Computed values

Formula, Symmetry, System, experiment, Theory, Remark, Result
MnP-type PdSn, -, -, volume 18.74 Å³/atom (diffraction), PBEsol, -, volume 19.0 Å³ per atom
triclinic C₄H₁₂F₄O₂S₂Sn₂, #2, at 4.5 GPa, -, rVV10, -, mean electron mass 1.37 electron masses
orthorhombic Al₅As₅GaSb, #25, +1.5% shear strain between [100] and [010], -, r2SCAN, doubtful, mean electron mass 0.30 electron masses
Cs2FeF6, P-3m1, spins alternating (10-11) planes, -, TM, -, net moment 0.00 μB per atom
hexagonal U-Pt-Sn compound UPt₂Sn, #194, +1.6% biaxial strain in the (0001) plane, -, BEEF-vdW, -, density of states within about 0.2 eV of the Fermi level 1.269 states/eV per atom; spin polarisation near the Fermi level 39.46 %; largest spin moment on one atom 2.160 μB
tetragonal strontium nickel phosphide SrNi₂P₂, #139, "+2.4% biaxial strain in the (110) plane, other dimensions held", -, PBEsol+DMFT, -, largest lasting moment of a d shell in the paramagnet 0.058 μB; largest instantaneous moment of a d shell 1.007 μB; mass enhancement of the quasiparticles 1.200
rhombohedral CCuPS, #160, -, -, HSE06, -, density 2.808 g/cm³; mean distance to the nearest neighbour 1.747 Å; lattice constant a 3.946 Å; lattice constant c 18.23 Å; mean distance from the P site to its first shell of neighbours 1.539 Å
CdHg2Zn2S5, R3m, at 2 GPa, -, Stillinger-Weber (force field), -, volume 22.3 Å³ per atom